DFT results

- orthorhombic Pt-Ni compound PtNi5 (No. 65): MEAM (force field) cell volume per atom 11.6 Å³ per atom
- Cu2S (Pn-3m): r2SCAN cell volume per atom 19.7 Å³ per atom; vs observed: Cu2S (P43212): volume = 15.02 Å³/atom (diffraction)
- rhombohedral Mg2Mn9GaO16 (magnesium manganese gallium oxide) (No. 160): PBE+U cell volume per atom 11.4 Å³ per atom
- β-MnO2, biaxial ε_∥ = -1.5%, (100) plane: PBE cell volume per atom 9.3 Å³ per atom; vs observed: unstrained MnO2 (P42/mnm): volume = 9.25 Å³/atom (diffraction)
- orthorhombic Sn3Ge3Si2 (No. 25): PBE+D3(BJ) cell volume per atom 26.9 Å³ per atom
- cubic Cs2NaAlCl6 (cesium sodium aluminum chloride) (No. 225): LDA cell volume per atom 24.8 Å³ per atom
- Al4P2AsSb (Pmm2): SevenNet-0 (machine-learned potential) cell volume per atom 23.3 Å³ per atom
- 2H-SnS2, biaxial ε_∥ = +1%, (0001) plane: PET-OMAD-S+D3(BJ) (machine-learned potential) cell volume per atom 21.2 Å³ per atom